DFT results

Crystal  Space group  System  Method  Remark  Result  observed
Bi2Mn4O11  C2/m  -  r²SCAN  -  largest atomic spin magnetic moment 2.810 μB  -
IrPtNiAl$_3$  #99  -  PET-OMat-S (machine-learned potential)  without LO-TO splitting  highest optical phonon frequency at Γ 378 cm-1  -
CrCS  #31  uniaxial [001] strain of -0.5%  GGA-PBEsol  -  electronic DOS in a window of about ±0.2 eV centered on the Fermi energy 0.636 states/eV per atom; E(ε) − E(0) 0.310 meV atom⁻¹; uniaxial stress (tension positive) -1.618 GPa  -
InGa$_2$Al$_2$As$_5$  #8  -  r²SCAN  -  conduction-band effective mass 0.08 mₑ  -
TiN  -  in the unit cell of ZrN  r²SCAN  -  electronic DOS in a window of about ±0.2 eV centered on the Fermi energy 0.591 states/eV per atom; mean Fermi velocity ⟨v$_F$⟩ 5.450 10⁵ m/s  -
tetragonal BaTiO$_3$  #99  biaxially strained by +1% in the (110) plane  GGA-PBE  without LO-TO splitting  highest optical phonon frequency at Γ 587 cm-1  unstrained BaTiO3 (P4mm): highest zone-centre phonon = 515 cm⁻¹ (single crystal, Raman)
RbSnBr$_3$  #221  biaxially strained by +1% in the (111) plane  GGA-PBEsol  -  E(ε) − E(0) 0.401 meV atom⁻¹; mean in-plane stress σ$_∥$ (positive = tensile) 0.189 GPa  -
CdZnAl$_4$O$_8$  #216  -  vdW-DF-cx  -  conduction-band effective mass 0.31 mₑ  -